Simulation summary

tetragonal AgCuZnGeTe4 in I-4, tetragonal, (211) slab / r2SCAN+rVV10 / surface energy σ: 0.51 J/m2
orthorhombic Sr2CdAs2 in Cmc21, orthorhombic / AMSET (on r2SCAN's bands) / electron drift mobility in the PV cell: 241.2 cm²/Vs / hole mobility in the cell: 54.9 cm²/Vs
rhombohedral Bi8Te3 in R-3m, rhombohedral / rev-vdW-DF2 / ΔE_f: -0.10 eV atom⁻¹
La3FeO6 in Cmc21 / DFT (r2SCAN) / maximum atomic magnetic moment μ_max: 3.62 μ_B / spontaneous magnetization: 0.37 T / energy of the lowest non-ferromagnetic order relative to the ferromagnetic state: 1 meV per magnetic atom
rhombohedral SrPb2SnTe4 in R-3m, rhombohedral / HSEsol / magnetic moment per atom: 0.00 μB/atom
half-Heusler TiPtGe in F-43m / a photovoltaic cell's simulation (drift-diffusion, with HSE06's gap and AMSET on r2SCAN's bands) / power conversion efficiency under 638 nm laser illumination: 0.00 %
YSb3S6 in P21/m / DFT (r2SCAN) / D_calc: 4.24 g/cc / signed distance to the hull of all other phases (positive above): 4 meV atom⁻¹ / cohesive energy: 3.77 eV atom⁻¹
monoclinic Sr2Mg2P3 in C2/m, monoclinic / DFT (r2SCAN) / ΔE_f: -1.15 eV atom⁻¹
orthorhombic PrNiHg in Cmcm, orthorhombic, compare: mixture / BEEF-vdW / BEEF-vdW formation energy: -0.341 eV atom⁻¹ / formation energy uncertainty from the BEEF-vdW ensemble: 0.164 eV atom⁻¹ / spread of ΔE = E − E(competing-phase mixture): 33 meV atom⁻¹ / fraction of the ensemble in which it is lower in energy than the mixture of competing phases: 78 %
tetragonal Fe3Co7 in P4/mmm, tetragonal, (001) slab / DFT (r2SCAN) / surface energy σ: 2.72 J/m2
MgCdZn2S4 in I-42m / DFT (r2SCAN) / atomic volume: 21.6 Å3/atom
Mn3Ga in Fm-3m / DFT (r2SCAN) / B_0: 93 GPa
MgCdTe2 in P-4m2 / DFT (r2SCAN) / calculated VBM–CBM gap: 2.00 eV
Bi2Fe4O9 in Pbam / r2SCAN+U / B_0: 89 GPa; vs expt.: bulk modulus 74 GPa (X-ray diffraction in a diamond anvil cell)
Mg2Rh3Si in Cmmm, (100) surface / DFT (r2SCAN) / E_vac − E_F: 4.30 eV
orthorhombic Sc5Al in Cmmm, orthorhombic / DFT (r2SCAN) / atomic volume: 23.0 Å3/atom